{"formula": "Cs₃Au₂I", "sg": "Immm", "xc": "DFT-PBEsol", "formation energy [eV per atom]": -0.64}
{"formula": "Co2N", "sg": "Pnnm", "case": "+5.4% shear strain between [010] and [100]", "xc": "HISS", "remark": "doubtful: it relaxed to a cell whose proportions differ from the given one's by over 8%; without LO-TO splitting", "highest zone-center phonon frequency [cm⁻¹]": 685}
{"formula": "TaAu", "sg": "Cmme", "case": "at 10 GPa", "xc": "DFT-HSE06", "volume [Å³ per atom]": 16.8}
{"formula": "HgZn₄SeTe₄", "sg": "Cm", "case": "-0.75% biaxial strain in the (001) plane", "xc": "DFT-PBEsol", "energy relative to the unstrained cell [meV/atom]": 0.664, "mean in-plane stress, positive in tension [GPa]": -0.513}
{"formula": "Lu₂PbI₂", "sg": "R3̄m", "case": "-2.25% biaxial strain in the (0001) plane", "xc": "HISS", "calculated band gap [eV]": 0.29}
{"formula": "Ga2AlAs3", "sg": "P3m1", "case": "+3.6% biaxial strain in the (0001) plane", "xc": "DFT-HSE06", "strain normal to the (0001) plane [%]": -1.261}
{"formula": "YSi₂ (yttrium disilicide)", "sg": "P6/mmm", "case": "+3.6% uniaxial strain along [1-100]", "xc": "HISS", "density of states within about 0.2 eV of the Fermi level [states/eV per atom]": 0.442, "mean Fermi velocity [10⁵ m/s]": 7.821, "uniaxial stress, positive in tension [GPa]": -4.720}
{"formula": "Pd₆Cu₂AgZn₃", "sg": "P1̄", "xc": "r2SCAN+SOC", "remark": "doubtful: it includes the strain energy of another functional's geometry", "energy of mixing from Pd2CuZn and Pd2AgZn in the C2/m structure [meV/atom]": 5.981}
{"formula": "KBe₂BO₃F₂", "sg": "R32", "case": "-0.75% biaxial strain in the (10-10) plane", "xc": "rMS-RPBEl", "energy relative to the unstrained cell [meV/atom]": 0.781, "mean in-plane stress, positive in tension [GPa]": -0.904}
{"formula": "La₃Tl₃SeS₂Te₃", "sg": "Cm", "xc": "DFT-HSE06", "remark": "doubtful: it includes the strain energy of another functional's geometry", "energy of mixing from LaTlSeTe and LaTlSTe in the R3m structure [meV/atom]": -0.204}
{"formula": "NiCu₂Zn", "sg": "P4/mmm", "xc": "PET-OMat-S (machine-learned potential)", "volume [Å³ per atom]": 11.9, "observed": "volume = 12.01 Å³/atom (diffraction)"}
{"formula": "NaGeSb", "sg": "P63mc", "case": "-1% biaxial strain in the (0001) plane", "xc": "DFT-PBEsol", "lowest optical phonon at the zone centre (negative if imaginary) [cm⁻¹]": 31.72}
{"formula": "W₂SnS₃Se₃", "sg": "Cm", "case": "+1.6% biaxial strain in the (001) plane", "xc": "rVV10", "remark": "without LO-TO splitting", "highest zone-center phonon frequency [cm⁻¹]": 357}
{"formula": "A15 Ta₃Pt", "xc": "PET-MAD-S 1.6 (machine-learned potential)", "shear modulus (Hill average) [GPa]": 36.21, "Young's modulus (Hill average) [GPa]": 101.9, "elastic constant C11 [GPa]": 316.2, "elastic constant C12 [GPa]": 115.0, "elastic constant C44 [GPa]": 15.23, "highest zone-centre vibration of the computed cell [cm⁻¹]": 254.7}
{"formula": "Mg4SeTe3", "sg": "I-42m", "case": "-0.8% biaxial strain in the (001) plane", "xc": "PET-OMat-S+D3(BJ) (machine-learned potential)", "volume [Å³ per atom]": 30.9}
{"formula": "Sc₆Tl₂InS₃", "sg": "C2/m", "xc": "DFT-HSE06", "calculated band gap [eV]": 0.00}
{"formula": "TiPtS3Se", "sg": "P3m1", "case": "+0.8% biaxial strain in the (0001) plane", "xc": "HSE06+D3(BJ)", "calculated band gap [eV]": 0.52}
{"formula": "BaTiO₃ (barium titanate)", "sg": "R3̄", "xc": "LDA (VWN)", "calculated smallest direct gap [eV]": 3.548, "observed": "BaTiO3 (P4mm): smallest direct gap = 3.05 eV (298 K, optical absorption)"}
{"formula": "C54 titanium disilicide", "case": "-1.6% biaxial strain in the (100) plane", "xc": "DFT-r2SCAN", "lattice constant a [Å]": 4.805, "lattice constant b [Å]": 8.100, "lattice constant c [Å]": 8.382, "density [g/cm³]": 4.237, "mean distance to the nearest neighbour [Å]": 2.501, "shortest distance from Ti to its first shell of neighbours [Å]": 2.515, "observed": "TiSi2 (Fddd): a = 4.8, b = 8.268, c = 8.552 Å (diffraction, on the paper's own axes); unstrained TiSi2 (Fddd): density = 4.07 g/cm³"}
{"formula": "Ag₂ZnHfTe₄", "sg": "I4̄", "xc": "DFT-PBEsol", "bulk modulus [GPa]": 49}
{"formula": "HfTaAg", "sg": "P4/nmm", "xc": "vdW-DF3-opt1", "density of states within about 0.2 eV of the Fermi level [states/eV per atom]": 0.851}
{"formula": "CdHgZn₂S₄", "sg": "I4̄", "xc": "DFT (LDA)", "volume [Å³ per atom]": 21.4}
{"formula": "γ-TiCu", "sg": "P4/nmm", "case": "+2.4% biaxial strain in the (100) plane", "xc": "DFT-HSE06", "density of states within about 0.2 eV of the Fermi level [states/eV per atom]": 0.464, "mean Fermi velocity [10⁵ m/s]": 4.688, "energy relative to the unstrained cell [meV/atom]": 9.451, "mean in-plane stress, positive in tension [GPa]": 4.400}
{"formula": "Sr2Ca2SbBiO", "sg": "I4mm", "case": "+1% uniaxial strain along [001]", "xc": "DFT-PBEsol", "volume [Å³ per atom]": 27.6}
{"formula": "Sn₄S₇Se", "sg": "R3m", "case": "at 1.5 GPa", "xc": "sX-LDA", "calculated band gap [eV]": 1.36}
{"formula": "PbCaS₂", "sg": "R3̄m", "xc": "DFT-HSE06", "calculated band gap [eV]": 2.42}
{"formula": "YMoPb", "sg": "P4/nmm", "xc": "DFT-PBEsol", "remark": "without LO-TO splitting", "highest zone-center phonon frequency [cm⁻¹]": 218}
{"formula": "Na₂CuAs", "sg": "Cmcm", "case": "-1% uniaxial strain along [001]", "xc": "DFT-HSE06", "remark": "without LO-TO splitting", "highest zone-center phonon frequency [cm⁻¹]": 289}
{"formula": "CsSrCO₃F", "sg": "P6̄m2", "case": "-0.75% biaxial strain in the (11-20) plane", "xc": "r2SCAN+D3(BJ)-ATM", "lowest optical phonon at the zone centre (negative if imaginary) [cm⁻¹]": 92.46, "mean electronic relative permittivity": 2.469, "long-wavelength refractive index (mean over directions)": 1.571}
{"formula": "TiNiGa", "sg": "P6̄2m", "case": "+1% biaxial strain in the (10-10) plane", "xc": "MACE-MPA-0 (machine-learned potential)", "lowest optical phonon at the zone centre (negative if imaginary) [cm⁻¹]": 113.6}
{"formula": "PdIrGeSi", "sg": "Cmmm", "xc": "DFT-HSE06", "density of states within about 0.2 eV of the Fermi level [states/eV per atom]": 0.267}
{"formula": "Ag₂Ni₅", "sg": "I4/mmm", "xc": "MACE-MPA-0 (machine-learned potential)", "volume [Å³ per atom]": 12.9}